DFT results

Compound  Space group  System  Theory  Remark  Result  experiment
PdPtFe₂  P4/mmm  -  DFT-HSE06  -  bulk modulus K 165 GPa  -
TiSrF₆  R-3m  -  HISS  -  calculated Eg^dir 7.710 eV  -
Cu₂RhMg  I-4m2  fixed MgAgCu₂ cell  DFT-r2SCAN  -  ρab (phonon-limited, 300 K) 14.65 uOhm cm; ρc (phonon-limited, 300 K) 12.00 uOhm cm; λ 0.285; electron mean free path λ (300 K) 8.454 nm  -
PbSb2O6-type SrSb2O6  P-31m  -  DFT-r2SCAN  -  calculated band gap 3.7 eV  band gap = 5.0 eV (powder, optical)
Fe₃N₂  I4/mmm  +0.75% strain applied along the [100] axis  DFT-PBEsol  not the ground state  DOS near EF (about ±0.4 eV) 1.115 states/eV per atom; maximum phonon frequency at Γ (simulation cell) 664.3 cm-1; maximum atom-resolved spin moment 2.084 Bohr magnetons; elastic strain energy 0.298 meV/atom; uniaxial stress (tension positive) 1.564 GPa  -
NiMgP  P-6m2  -  optB88-vdW  -  atomic volume 15 Å^3/atom  -
Sr₂Ge  Fm-3m  uniaxially strained by -1.5% along [111], zero transverse strain  DFT-HSE06  -  calculated band gap 0.7 eV  -
Ca₅Sr₃As₄  C2  shear strain of +1.12% between the [010] and [001] directions  DFT-PBEsol  -  lowest ω_opt(Γ) (< 0 if imaginary) 24.63 cm-1  -
Cr₂La₂O₃Te₂  I4/mmm  -  DFT-PBEsol  not the ground state  DOS near EF (about ±0.2 eV) 0.540 states/eV per atom; DOS spin polarization near EF 15.80 %; isotropic shear modulus μ (Hill approximation) 34.20 GPa; VRH Young's modulus 85.76 GPa; elastic tensor component C11 103.7 GPa; elastic tensor component C12 37.03 GPa  -
YLi₃As₂  P-3m1  -  DFT-r2SCAN  -  electron band mass 0.33 m_e  -
GaPtNb  F-43m  -  vdW-DF3-opt1  -  calculated band gap 0.4 eV  -
Ni₂La₂Ca₄SrBa  I4/mmm  -  AM05  -  DOS near EF (about ±0.4 eV) 0.894 states/eV per atom  -
CdMgTe₂  P-4m2  +3% equibiaxial strain in (001), other strain components zero  PBEsol0  -  calculated band gap 2.5 eV  -
Bi₂Ca₂Sr  P-3m1  -  PET-OMat-S+D3(BJ) (machine-learned potential)  without LO-TO splitting  highest-frequency Γ mode without LO–TO splitting 177 cm-1  -
Ba2Cu3S5  Cmmm  +2% biaxial strain in the (001) plane  DFT-HSE06  -  atomic volume 25 Å^3/atom  -
Cs₂P₂SO₅  Imm2  under biaxial strain of +1% in the (001) plane  DFT-HSE06  -  calculated Eg^dir 5.563 eV  -